DFT results

Crystal; Symmetry; Case; measured; Theory; Remark; Magnetic moment per atom [Bohr magnetons per atom]
Fe2Co3Ni3; P-4m2; -2.4% biaxial strain parallel to (001); -; r²SCAN+rVV10; -; 1.59
RbNaCuBr4; I-4m2; -; -; r2SCAN meta-GGA; -; 0.14
HfMn6Sn6; P6/mmm; (0001) in-plane biaxial strain of +1.5%, no out-of-plane cell relaxation; -; WC; -; 1.05
K2Co3TiF12; R-3m; -; -; PBE+U; -; 0.50
V2S3Se; -; sheet, ε_biax = +1% in plane; -; r²SCAN+rVV10; -; 0.33
Co3Ni3Cd2N2; Pmmm; uniaxial strain ∥ [100]: +4.5%; -; DFT (PBEsol); -; 0.35
perovskite LaNiO3; R-3c; -; -; PBE+U; -; 0.20
GeCrTe3; R-3; (0001) in-plane biaxial strain of +2%, no out-of-plane cell relaxation; unstrained GeCrTe3 (layered van der Waals honeycomb, R-3): saturation moment per atom 0.6 μB (single crystal, 2 K, isothermal magnetization); PBE+D3(BJ); -; 0.60
CdMn3Te4; P-3m1; -; -; LDA+SOC; -; 0.59
K3MnGe2O7; C2/c; -; -; PBE+U; -; 0.31
VPtSi; F-43m; at 16 gigapascals; -; DFT (PBE); -; 0.33
ScMn6Ge6; P6/mmm; -; -; RPBE; -; 0.90
B2 cobalt monoaluminide; Pm-3m; in the CoFe lattice; -; DFT (PBE); -; 0.00
Ba4Ni2Ga2O9; Fmmm; -; -; r2SCAN meta-GGA; -; 0.00
BaMnAsBi; I4/mmm; -; -; r2SCAN meta-GGA; -; 0.00
Fe2AsI; -; sheet, uniaxial ΔL/L0 = -0.5% along the in-plane direction orthogonal to a shortest lattice vector; -; DFT (PBE); -; 1.32
Ta6Co16Si7 G phase; -; -; -; DFT (PBE); -; 0.00
InMnF4; P-43m; -; -; PBE+U; -; 0.00
CsFeTe2; C2/c; -; -; DFT (PBEsol); -; 0.00
Ta2RhCoAl4; R-3m; at 12 gigapascals; -; WC; -; 0.48
Ni3Fe; C2/m; (001) in-plane biaxial strain of +1%, no out-of-plane cell relaxation; unstrained Fe0.25Ni0.75 (Pm-3m): saturation moment per atom 1.22 μB (single crystal, 300 K, atomically ordered, volume magnetization); DFT (PBE); doubtful; 1.15
MgCuO2; P3m1; -; -; DFT (PBE); -; 0.17
RhCo; P-6m2; -2% biaxial strain parallel to (0001); -; MS2; -; 1.32
NaMnVF6; P42nm; (001) in-plane biaxial strain of +1%, no out-of-plane cell relaxation; -; DFT (PBEsol); -; 0.78
RuCo2Ni3Si3; Amm2; in the RuPd2Ni3Si3 lattice; -; DFT (PBEsol); -; 0.15
low-temperature Mn4Al11; -; +1.2% biaxial strain parallel to (100); -; DFT (PBE); -; 0.07
BiMn2ScO6; R3; -1.6% biaxial strain parallel to (0001); -; LDA+U; -; 0.80
Mn2Co3Ni3; P-4m2; +2% uniaxial strain along [001]; -; DFT (PBE); -; 1.32
LiFeRhF6; P42nm; -; -; r2SCAN meta-GGA; -; 0.44
Fe2PtNi; Cmmm; -1% biaxial strain parallel to (010); -; DFT (PBEsol); -; 1.58
PtFe; R-3m; -; PtFe (P4/mmm): saturation moment per atom 1.7 μB (magnetization); DFT (PBEsol); not the ground state; 0.00
Fe3PtNi4; R-3m; -; -; AM05; -; 1.33